- RhPdZnAl (P4mm), +3% uniaxial strain along [110], other dimensions held: PET-MAD-S 1.6 (machine-learned potential) total energy per atom referenced to zero strain 9.902 meV per atom, σ (uniaxial, tension positive) 7.532 GPa
- PdNiSi$_{4}$ (R-3m): DFT-HSE06 (remark: without LO-TO splitting) top zone-centre optical mode 361 cm^-1
- In$_{2}$TeSe (P-6m2): optPBE-vdW incompressibility 20 GPa
- AsAt3 (R-3), at 1.5 GPa: rVV10 V/N 38 Å³ per atom
- WN (P-62m): DFT-PBEsol c-axis resistivity–mean free path product 6.015 10⁻¹⁶ Ω m²
- ZnIn$_{2}$Te$_{4}$ (R3m): rVV10 ΔE$_{f}$ -0.3 eV atom⁻¹
- Ta$_{3}$TiC$_{4}$ (Pmmm): DFT-PBEsol bulk resistivity at room temperature 15 μΩ cm
- HfCoCuSi$_{2}$ (I-4m2): DFT-PBEsol ΔE$_{f}$ -0.6 eV atom⁻¹
- In3PAsSb (C2221): DFT-PBEsol elastic Debye temperature θ$_{D}$ 233.7 K
- Ca$_{2}$TlIO$_{6}$ (R3): DFT-PBEsol static ε$_{r}$ 12
- ordered In$_{0.25}$Al$_{0.25}$Ga$_{0.5}$As$_{0.5}$Sb$_{0.5}$ (Pm): DFT-PBEsol computed band gap 0.0 eV
- LaCuBi$_{2}$ (P4/nmm): DFT-PBEsol (remark: doubtful) D(E) averaged from about 0.2 eV below to about 0.2 eV above E$_{F}$ 0.359 states/eV per atom
- In$_{4}$SSe (C2/m): rVV10 average distance from the In site to its 3 nearest neighbors 2.957 Å
- Hg2CuTi-type Ti$_{2}$CoSi, on the lattice of Ti2CoGa: HSEsol (remark: doubtful) net magnetic moment μ 0.8 μ_B/atom
- Be2Cd3STe4 (Imm2), at 6 GPa: DFT-HSE06 computed band gap 2.0 eV
- RuNi$_{2}$Ge$_{3}$ (P4/mmm): DFT-HSE06 D(E) averaged from about 0.2 eV below to about 0.2 eV above E$_{F}$ 0.209 states/eV per atom
- AuSn2 (Pnnm): BEEF-vdW (remark: doubtful: it relaxed to a cell whose proportions differ from the given one's by over 8%; without LO-TO splitting) top zone-centre optical mode 144 cm^-1
- K$_{4}$ZnSb$_{2}$ (R-3m): DFT-HSE06 computed band gap 1.4 eV
- Nb$_{2}$Mo (I4/mmm): DFT-PBEsol elastic constant C$_{13}$ 142.0 GPa, elastic constant C$_{33}$ 325.1 GPa, elastic constant C$_{44}$ 42.12 GPa, Drude ħω_p (rms average over x, y and z) 7.803 eV, free-carrier plasma energy in the ab plane 8.128 eV, Drude plasma energy ħω_p along the c axis 7.109 eV
- zircon-type ScVO$_{4}$ (I4$_{1}$/amd), at 6 GPa: DFT-HSE06 (remark: without LO-TO splitting) top zone-centre optical mode 994 cm^-1 [measured: ScVO4 (I41/amd) at ambient pressure: highest zone-centre phonon 914.2 cm⁻¹ (powder, Raman)]
- La$_{6}$LuScO$_{2}$ (Fm-3m), -0.5% biaxial strain in the (001) plane: DFT-r2SCAN computed band gap 0.0 eV
- PtNiTe$_{4}$ (C2/m): revTPSS D(E) averaged from about 0.2 eV below to about 0.2 eV above E$_{F}$ 0.497 states/eV per atom
- AgAlO2 (Pna21): AM05 V/N 13 Å³ per atom [measured: volume 12.73 Å³/atom (diffraction)]
- Mg2Zn6S5Se3 (P3m1), on the lattice of Cd2Zn6S5Se3: LMBJ computed minimum direct band gap 3.069 eV
- CaMg5Bi4 (P-3m1): mBEEF computed minimum direct band gap 0.261 eV
- YPdGe$_{2}$ (R-3m): DFT-PBEsol bulk resistivity at room temperature 25 μΩ cm
- MgCd2Zn2S5 (Imm2): DFT-r2SCAN lowest ω$_{opt}$(Γ) (< 0 if imaginary) 43.22 cm^-1
- HgCd$_{6}$SeTe$_{6}$ (R3m): DFT-r2SCAN ΔE$_{f}$ -0.5 eV atom⁻¹
- HgCd$_{3}$S$_{2}$Se$_{2}$ (R3m): PET-OMAD-S (machine-learned potential) incompressibility 55 GPa
- Co$_{2}$HfGa (P4/mmm): DFT-r2SCAN D(E) averaged from about 0.2 eV below to about 0.2 eV above E$_{F}$ 0.599 states/eV per atom, mean magnitude of the group velocity on the Fermi surface 3.277 10⁵ m/s
- RbCsHg$_{2}$As$_{2}$ (P-3m1): SevenNet-l3i5 (machine-learned potential) V/N 35 Å³ per atom
- ZrZn$_{5}$ (P2/m): vdW-DF3-opt1 D(E) averaged from about 0.4 eV below to about 0.4 eV above E$_{F}$ 0.390 states/eV per atom